{"compound": "Mo2GaC MAX phase", "space_group": "P63/mmc", "system": "+1.2% biaxial strain in the (0001) plane", "lab value": "unstrained Mo2GaC (P63/mmc): a = 3.01, c = 13.18 Å (powder), density = 8.79 g/cm³ (theoretical density from lattice parameters)", "method": "r²SCAN", "cell length a [angstrom]": 3.097, "unit cell dimension c [angstrom]": 12.90, "density ρ [g cm⁻³]": 8.478, "mean nearest-neighbour distance [angstrom]": 2.277, "shortest Mo nearest-neighbour distance [angstrom]": 2.121, "distance from molybdenum to the furthest atom in its first coordination sphere [angstrom]": 2.121}
{"compound": "HfZrC₂", "space_group": "P4/mmm", "method": "GGA-PBEsol", "cell length a [angstrom]": 3.280, "unit cell dimension c [angstrom]": 4.637, "density ρ [g cm⁻³]": 9.778, "mean nearest-neighbour distance [angstrom]": 2.319}
{"compound": "BaSrZr2O6", "space_group": "Amm2", "system": "-1.2% uniaxial strain along [001]", "method": "GGA-PBEsol", "cell length a [angstrom]": 8.318, "lattice parameter b [angstrom]": 5.899, "unit cell dimension c [angstrom]": 5.823, "density ρ [g cm⁻³]": 5.850, "mean nearest-neighbour distance [angstrom]": 2.205, "shortest Zr nearest-neighbour distance [angstrom]": 2.053}
{"compound": "Sn₄NF₄Cl", "space_group": "Cm", "method": "rVV10", "cell length a [angstrom]": 10.04, "lattice parameter b [angstrom]": 8.196, "unit cell dimension c [angstrom]": 5.347, "density ρ [g cm⁻³]": 4.533, "mean nearest-neighbour distance [angstrom]": 2.197, "conventional-cell β [deg]": 90.77}
{"compound": "PbSiGe₂", "space_group": "P3m1", "system": "ε_biax = -0.8% in the (0001) plane", "method": "GGA-PBE", "cell length a [angstrom]": 4.185, "unit cell dimension c [angstrom]": 21.34, "density ρ [g cm⁻³]": 5.857, "mean nearest-neighbour distance [angstrom]": 2.548, "shortest Ge nearest-neighbour distance [angstrom]": 2.415, "distance from germanium to the furthest atom in its first coordination sphere [angstrom]": 2.795}
{"compound": "CuVOTe", "space_group": "P4/nmm", "system": "ε_biax = -0.5% in the (001) plane", "method": "GGA-PBEsol", "cell length a [angstrom]": 3.571, "unit cell dimension c [angstrom]": 9.450, "density ρ [g cm⁻³]": 7.112, "mean nearest-neighbour distance [angstrom]": 2.303, "shortest Te nearest-neighbour distance [angstrom]": 2.659, "distance from tellurium to the furthest atom in its first coordination sphere [angstrom]": 2.659}
{"compound": "Te₂MoO₉", "space_group": "P-3m1", "system": "pressure: 5 GPa", "method": "GGA-PBE", "cell length a [angstrom]": 5.345, "unit cell dimension c [angstrom]": 6.541, "density ρ [g cm⁻³]": 5.081, "mean nearest-neighbour distance [angstrom]": 1.886, "shortest O nearest-neighbour distance [angstrom]": 1.884, "distance from oxygen to the furthest atom in its first coordination sphere [angstrom]": 1.895}
{"compound": "C16 Zr₂Ni", "space_group": "I4/mcm", "lab value": "a = 6.509, c = 5.259 Å (303 K, powder XRD), density = 7.234 g/cm³ (single crystal, 293 K)", "method": "r²SCAN", "cell length a [angstrom]": 6.471, "unit cell dimension c [angstrom]": 5.240, "density ρ [g cm⁻³]": 7.301, "mean nearest-neighbour distance [angstrom]": 2.707}